DFT results

[PBEsol] CMgScZr2 (P4/mmm): elastic modulus C33 = 207.8 GPa, elastic modulus C44 = 73.75 GPa, direction-averaged ωp = 3.307 eV, ωp (basal plane) = 3.370 eV, c-axis Drude plasma frequency = 3.175 eV, direction-averaged ρλ = 16.82 10⁻¹⁶ Ω m²
[PBEsol] Ge2Sn (Imm2) (remark: metallic, and in good metals electrons carry most of the heat; the lattice part leaves out scattering by electrons, so may be too high): lowest zone-centre optic mode frequency (negative when imaginary) = 53.13 1/cm, average lattice thermal conductivity at 300 K = 20.33 W/m-K, average lattice thermal conductivity of the isotopically pure crystal at 300 K = 21.71 W/m-K
[HSE06] Ag2O (Fm-3m) (remark: without LO-TO splitting): top zone-centre optical mode = 107 1/cm [observed: Ag2O (Pn-3m): highest zone-centre phonon 540 cm⁻¹ (powder, 300 K, far-infrared absorption)]
[r²SCAN] Ga4AlAsSb4 (R3m): lowest zone-centre optic mode frequency (negative when imaginary) = 36.05 1/cm, average lattice thermal conductivity at 300 K = 20.25 W/m-K, κL perpendicular to c at 300 K = 22.18 W/m-K, average lattice thermal conductivity of the isotopically pure crystal at 300 K = 20.64 W/m-K